AgIn4AlSe8 [#111] by r²SCAN → elastic stiffness constant C33 36.18 GPa, elastic stiffness constant C44 17.46 GPa, ν_VRH 0.282, longitudinal wave velocity of the polycrystalline aggregate 3.118 km/s, shear sound speed (polycrystalline) 1.717 km/s, Debye temperature derived from elastic moduli 186.6 K
Mg3Au4Al [I4/mmm] by PBEsol → elastic stiffness constant C33 109.2 GPa, elastic stiffness constant C44 55.91 GPa, ν_VRH 0.368, longitudinal wave velocity of the polycrystalline aggregate 3.602 km/s, shear sound speed (polycrystalline) 1.647 km/s, Debye temperature derived from elastic moduli 215.3 K
Ti3MoC4 [#166] by r²SCAN → elastic stiffness constant C33 543.5 GPa, elastic stiffness constant C44 210.9 GPa, ν_VRH 0.207, longitudinal wave velocity of the polycrystalline aggregate 9.789 km/s, shear sound speed (polycrystalline) 5.949 km/s, Debye temperature derived from elastic moduli 903.6 K
KBaBi [P-62m] by PBEsol → elastic stiffness constant C33 40.98 GPa, elastic stiffness constant C44 13.93 GPa, ν_VRH 0.260, longitudinal wave velocity of the polycrystalline aggregate 2.732 km/s, shear sound speed (polycrystalline) 1.557 km/s, Debye temperature derived from elastic moduli 148.9 K
VSiP [#129], on the lattice of TaSiP by PBEsol → elastic stiffness constant C33 234.7 GPa, elastic stiffness constant C44 62.09 GPa, ν_VRH 0.148, longitudinal wave velocity of the polycrystalline aggregate 7.165 km/s, shear sound speed (polycrystalline) 4.607 km/s, Debye temperature derived from elastic moduli 613.0 K
Mg2SnS4 [#121] by r²SCAN → elastic stiffness constant C33 43.12 GPa, elastic stiffness constant C44 24.79 GPa, ν_VRH 0.303, longitudinal wave velocity of the polycrystalline aggregate 4.261 km/s, shear sound speed (polycrystalline) 2.264 km/s, Debye temperature derived from elastic moduli 256.4 K
V3Ag2 [I4/mmm], on the lattice of Ti3Ag2 by r²SCAN → elastic stiffness constant C33 62.61 GPa, elastic stiffness constant C44 34.15 GPa, ν_VRH 0.267, longitudinal wave velocity of the polycrystalline aggregate 3.676 km/s, shear sound speed (polycrystalline) 2.071 km/s, Debye temperature derived from elastic moduli 267.1 K
RuRh3Al4 [#123] by HSE06 → elastic stiffness constant C33 403.4 GPa, elastic stiffness constant C44 125.0 GPa, ν_VRH 0.254, longitudinal wave velocity of the polycrystalline aggregate 6.939 km/s, shear sound speed (polycrystalline) 3.986 km/s, Debye temperature derived from elastic moduli 560.0 K
VNi6Si [#123] by PBEsol → elastic stiffness constant C33 333.3 GPa, elastic stiffness constant C44 144.8 GPa, ν_VRH 0.298, longitudinal wave velocity of the polycrystalline aggregate 6.769 km/s, shear sound speed (polycrystalline) 3.633 km/s, Debye temperature derived from elastic moduli 550.3 K
Ca2Ag8BiSb [#115] by PBEsol → elastic stiffness constant C33 107.3 GPa, elastic stiffness constant C44 33.85 GPa, ν_VRH 0.349, longitudinal wave velocity of the polycrystalline aggregate 3.703 km/s, shear sound speed (polycrystalline) 1.782 km/s, Debye temperature derived from elastic moduli 218.1 K
BBr3 [#176], at 8 GPa by r2SCAN+D3(BJ) → elastic stiffness constant C33 77.31 GPa, elastic stiffness constant C44 15.52 GPa, ν_VRH 0.291
Zr2Cu2GeSiSb2 [P-4m2] by r²SCAN → elastic stiffness constant C33 131.1 GPa, elastic stiffness constant C44 54.65 GPa, ν_VRH 0.281, longitudinal wave velocity of the polycrystalline aggregate 4.988 km/s, shear sound speed (polycrystalline) 2.751 km/s, Debye temperature derived from elastic moduli 344.8 K
WTa5Ti2 [#115] by HSE06 → elastic stiffness constant C33 259.0 GPa, elastic stiffness constant C44 59.34 GPa, ν_VRH 0.374, longitudinal wave velocity of the polycrystalline aggregate 4.443 km/s, shear sound speed (polycrystalline) 1.994 km/s, Debye temperature derived from elastic moduli 257.3 K
YLuSb [P4/nmm] by PBEsol → elastic stiffness constant C33 154.3 GPa, elastic stiffness constant C44 36.02 GPa, ν_VRH 0.255, longitudinal wave velocity of the polycrystalline aggregate 3.925 km/s, shear sound speed (polycrystalline) 2.250 km/s, Debye temperature derived from elastic moduli 250.3 K
CO2 [#136] by LDA → elastic stiffness constant C33 40.50 GPa, elastic stiffness constant C44 19.28 GPa, ν_VRH 0.301 [experiment: CO2 (Pa-3): Poisson's ratio 0.26 (80 K)]
RbAgSiBr6 [#149] by PBEsol → elastic stiffness constant C33 13.41 GPa, elastic stiffness constant C44 5.35 GPa
Cs2CeBr6 [#164], on the lattice of Cs2CeCl6 by HSE06 → elastic stiffness constant C33 38.22 GPa, elastic stiffness constant C44 6.90 GPa, ν_VRH 0.327, longitudinal wave velocity of the polycrystalline aggregate 2.743 km/s, shear sound speed (polycrystalline) 1.390 km/s, Debye temperature derived from elastic moduli 142.6 K
La2GeBr2 [#166] by optB88-vdW → elastic stiffness constant C33 29.17 GPa, elastic stiffness constant C44 11.20 GPa, ν_VRH 0.254
Ti6Ge2Si [#189] by PBEsol → elastic stiffness constant C33 191.8 GPa, elastic stiffness constant C44 96.69 GPa, ν_VRH 0.261, longitudinal wave velocity of the polycrystalline aggregate 6.848 km/s, shear sound speed (polycrystalline) 3.896 km/s, Debye temperature derived from elastic moduli 515.0 K
Nb4Fe2NiPtSn4 [I-4] by HSE06 → elastic stiffness constant C33 305.9 GPa, elastic stiffness constant C44 71.48 GPa, ν_VRH 0.305, longitudinal wave velocity of the polycrystalline aggregate 5.471 km/s, shear sound speed (polycrystalline) 2.896 km/s, Debye temperature derived from elastic moduli 367.9 K
V2CrIr9 [#123] by PBEsol → elastic stiffness constant C33 594.3 GPa, elastic stiffness constant C44 289.7 GPa, ν_VRH 0.221, longitudinal wave velocity of the polycrystalline aggregate 5.921 km/s, shear sound speed (polycrystalline) 3.543 km/s, Debye temperature derived from elastic moduli 489.1 K
Ca2TaIr4Si3 [#115] by r²SCAN → elastic stiffness constant C33 252.7 GPa, elastic stiffness constant C44 64.92 GPa, ν_VRH 0.325, longitudinal wave velocity of the polycrystalline aggregate 4.834 km/s, shear sound speed (polycrystalline) 2.463 km/s, Debye temperature derived from elastic moduli 316.6 K
Nb7Ru [#139] by r²SCAN → elastic stiffness constant C33 296.8 GPa, elastic stiffness constant C44 46.02 GPa, ν_VRH 0.358, longitudinal wave velocity of the polycrystalline aggregate 5.525 km/s, shear sound speed (polycrystalline) 2.599 km/s, Debye temperature derived from elastic moduli 336.7 K
Nb3Pt2 [#194] by r²SCAN → elastic stiffness constant C33 290.4 GPa, elastic stiffness constant C44 78.85 GPa, ν_VRH 0.427
Mg4Sb2N [#139], on the lattice of Mg4Bi2N by PBEsol → elastic stiffness constant C33 87.27 GPa, elastic stiffness constant C44 11.99 GPa, ν_VRH 0.330, longitudinal wave velocity of the polycrystalline aggregate 4.368 km/s, shear sound speed (polycrystalline) 2.203 km/s, Debye temperature derived from elastic moduli 270.1 K
CaSnS2 [#129], started as Pmn21 by PBEsol → elastic stiffness constant C33 133.8 GPa, elastic stiffness constant C44 17.37 GPa, ΔE relative to P21/m 0.00 meV atom⁻¹, ν_VRH 0.274, longitudinal wave velocity of the polycrystalline aggregate 5.080 km/s, shear sound speed (polycrystalline) 2.836 km/s
Cs2AgCoCl6 [#164], on the lattice of Rb2AgCoCl6 by r²SCAN → elastic stiffness constant C33 33.95 GPa, elastic stiffness constant C44 1.32 GPa, ν_VRH 0.326
HfS2 [P-3m1], on the lattice of HfSe2 by rev-vdW-DF2 → elastic stiffness constant C33 7.98 GPa, elastic stiffness constant C44 5.00 GPa, ν_VRH 0.121
RbYBiH [#160] by PBEsol → elastic stiffness constant C33 25.71 GPa, elastic stiffness constant C44 6.16 GPa, ν_VRH 0.340, longitudinal wave velocity of the polycrystalline aggregate 2.356 km/s, shear sound speed (polycrystalline) 1.161 km/s, Debye temperature derived from elastic moduli 117.5 K
BaZnSi [#194] by PBEsol → elastic stiffness constant C33 76.90 GPa, elastic stiffness constant C44 31.96 GPa, ν_VRH 0.223, longitudinal wave velocity of the polycrystalline aggregate 4.349 km/s, shear sound speed (polycrystalline) 2.596 km/s, Debye temperature derived from elastic moduli 289.2 K
Mg3N2 [#194] by LDA → elastic stiffness constant C33 221.3 GPa, elastic stiffness constant C44 89.57 GPa, ν_VRH 0.229, longitudinal wave velocity of the polycrystalline aggregate 9.005 km/s, shear sound speed (polycrystalline) 5.340 km/s, Debye temperature derived from elastic moduli 760.6 K
Cs2InF5 [P4/mmm] by GAM → elastic stiffness constant C33 78.06 GPa, elastic stiffness constant C44 7.43 GPa, ν_VRH 0.286, longitudinal wave velocity of the polycrystalline aggregate 2.802 km/s, shear sound speed (polycrystalline) 1.533 km/s, Debye temperature derived from elastic moduli 174.2 K